Q: What does HISS give for C13H16Ru (P2_12_12_1) (under an applied pressure of 2 GPa)?
A: The computed electronic band gap is 4.52 eV.

Task: estimate the evGW@r2SCAN result for Mg2LaNbO6 (C2/m).
Answer: computed smallest valence-to-conduction band gap at the same k-point 5.371 eV

Task: estimate the LDA result for Ca3MgO (Pm-3m).
Answer: near-Fermi-level density of states (DOS, window half-width ≈ 0.2 eV) 0.630 states/eV per atom

Q: What does SevenNet-0 (machine-learned potential) give for In2Ga3As2Bi3 (Imm2)?
A: The V/N is 31.7 Å³ per atom.

Task: estimate the SevenNet-l3i5 (machine-learned potential) result for double perovskite Ba2CdWO6 (under an applied pressure of 3 GPa).
Answer: V/N 15.0 Å³ per atom

Task: estimate the SevenNet-l3i5 (machine-learned potential) result for Ta5Al2C3 (R-3m).
Answer: E_form -0.59 eV/atom

Q: What does r2SCAN give for MnHgBr2 (C2/m) (fixed MnHgCl2 cell)?
A: The magnetic moment is 0.00 μB/atom.

Measurements on CeRh3B (Pm-3m) find a volume of 14.56 Å³/atom (diffraction).
Task: estimate the PBEsol result for perovskite-type CeRh3B.
Answer: V/N 14.6 Å³ per atom

Task: estimate the r2SCAN+D3(BJ) result for Cl3F (Cmc2_1).
Answer: V/N 23.6 Å³ per atom

Task: estimate the HSE12 result for Rb2PbS2 (Ibam).
Answer: computed electronic band gap 2.34 eV

Task: estimate the PET-OMat-S (machine-learned potential) result for Mn3Si (Pm-3n).
Answer: K0 199 GPa

Q: What does PBEsol give for PdCo3Ni3 (R3m)?
A: The E_form is 0.07 eV/atom.

Q: What does BEEF-vdW give for RuW3Ni2Ag2Al8 (Fmmm)?
A: The V/N is 14.8 Å³ per atom.

Task: estimate the LDA result for Pd3NiAu2 (P4/mmm) (magnetic ordering: ferromagnetic).
Answer: magnetic moment 0.21 μB/atom

Task: estimate the r2SCAN result for Si2GeC3 (Cm) (-0.8% biaxial strain in the (100) plane).
Answer: direction-averaged hole mass mh (harmonic mean) 0.619 m_e, strain-induced change in total energy 2.673 meV per atom and mean biaxial stress (tension positive) -4.828 GPa

Task: estimate the AK13 result for MgLi2SiS2Se2 (Pm) (Pm order with 58% unlike pairs) (remark: doubtful).
Answer: direction-averaged hole mass mh (harmonic mean) 1.868 m_e